AlCo2Ti (P4/mmm) (uniaxial ε_[001] = -4.5%, ε_⊥ = 0) was studied in LDA, where its magnetic moment equals 0.0 μ_B/atom. In experiments on unstrained AlCo2Ti (L2_1 Heusler, Fm-3m), the saturation moment per atom is 0.185 μB.
Within SCAN, Fe2BiTiO6 (R3) is found to have a magnetic moment of 0.0 μ_B/atom.
Fe3MnCo2O8 (R-3m) was studied in r2SCAN, where its magnetic moment equals 0.9 μ_B/atom.
Within r2SCAN, FeMnF4 (P-4m2) is found to have a magnetic moment of 0.0 μ_B/atom.
CrCa2O4 (I4/mmm) (under biaxial strain of +1.5% in the (001) plane) was studied in PBEsol, where its magnetic moment equals 0.3 μ_B/atom.
Within revPBE, Co3RuSi4 (R3) ([1-100] axis strained uniaxially by -0.5%) is found to have a magnetic moment of 0.1 μ_B/atom.
MnS2 (Pa-3) (moments aligned ferromagnetically) was studied in LDA, where its magnetic moment equals 0.3 μ_B/atom.
Co2Ta (Fd-3m) was studied in WC (remark: doubtful: the smearing may have much effect on the result), where its magnetic moment equals 0.0 μ_B/atom.
Within PBEsol, Sn4CuFe6 (R-3m) is found to have a magnetic moment of 1.1 μ_B/atom.
MnTiO4 (Cmmm) was studied in PBEsol, where its magnetic moment equals 0.5 μ_B/atom.
Ni2CoFe (Fm-3m) was studied in PBE, where its magnetic moment equals 1.5 μ_B/atom.
Within RPBE, RuCaSrO4 (I4mm) (remark: doubtful) is found to have a magnetic moment of 0.0 μ_B/atom.
Al3NiCo (R3m) (under biaxial strain of -3% in the (0001) plane) was studied in PBEsol, where its magnetic moment equals 0.3 μ_B/atom.
Within PBE, antiperovskite InCo3N ([111] axis strained uniaxially by -2%) is found to have a magnetic moment of 0.6 μ_B/atom.
Within PW91+U, FeLaCa2O6 (R-3) is found to have a magnetic moment of 0.3 μ_B/atom.
Within LAK, Ni5Ca (P6/mmm) (in the unit cell of CaZn5) is found to have a magnetic moment of 0.5 μ_B/atom.
Within PBE, γ′-Ni3Al (Pm-3m) (+2.4% uniaxial strain along [001]) is found to have a magnetic moment of 0.2 μ_B/atom. Experiment gives unstrained Ni3Al (Pm-3m) a saturation moment per atom of 0.0563 μB (magnetization measurement).
ReMo2NbS8 (P-6m2) (under biaxial strain of -2.25% in the (0001) plane) was studied in PBEsol, where its magnetic moment equals 0.0 μ_B/atom.
Ti2NbHfO8 (Pmmm) (under biaxial strain of -2% in the (100) plane) was studied in PBE, where its magnetic moment equals 0.0 μ_B/atom.
monoclinic Cr3Se4 (C2/m) (+2% uniaxial strain along [010], other dimensions held) was studied in LDA, where its magnetic moment equals 1.4 μ_B/atom.
Within PBE, NiAs-type MnSe (under biaxial strain of -2% in the (0001) plane) is found to have a magnetic moment of 0.0 μ_B/atom.
Within r2SCAN, Mg2FeOF4 (Cmcm) is found to have a magnetic moment of 0.5 μ_B/atom.
Within PBEsol, Ni3Fe (Pmmm) is found to have a magnetic moment of 1.1 μ_B/atom. In experiments on Ni3Fe (Pm-3m), the saturation moment per atom is 1.183 μB (magnetic induction).
Within LDA, MnTe (Cmcm) is found to have a magnetic moment of 0.0 μ_B/atom.
Within LAK, L12 Fe3Ga (Pm-3m) is found to have a magnetic moment of 1.9 μ_B/atom.
Within r2SCAN, FeMn5Ge2 (Amm2) is found to have a magnetic moment of 2.6 μ_B/atom.
Within PBE, Eu2STe (P4/mmm) is found to have a magnetic moment of 3.5 μ_B/atom.
Within PBE, L10 FeNi (P4/mmm) (initial space group Cmmm) is found to have a magnetic moment of 1.6 μ_B/atom. Experimentally, FeNi (alloy, Fm-3m) has a saturation moment per atom of 1.64 μB (magnetic induction).
NiCo2Fe (P4/mmm) was studied in PBEsol, where its magnetic moment equals 1.6 μ_B/atom.
Within PBE, NiPtCoFe (Pmm2) ([010] axis strained uniaxially by -1.6%) is found to have a magnetic moment of 1.4 μ_B/atom. Experiment gives unstrained NiPtCoFe (alloy, Fm-3m) a saturation moment per atom of 1.452 μB (50 K, isothermal magnetization).
FeBNP (P-6m2) was studied in rev-vdW-DF2 (remark: not the ground state), where its magnetic moment equals 0.3 μ_B/atom.
Within PBEsol, V4Ti4CN7 (Amm2) (remark: doubtful) is found to have a magnetic moment of 0.1 μ_B/atom.